{"formula": "Sc2Co", "sg": "I4/mcm", "measured": "volume 19.04 Å³/atom (diffraction)", "xc": "r2SCAN", "volume [Å³/atom]": 18.7}
{"formula": "Tl3O2", "sg": "P-3m1", "xc": "r²SCAN+rVV10", "remark": "the magnetic order is undecided", "net moment [μB/atom]": 0.06}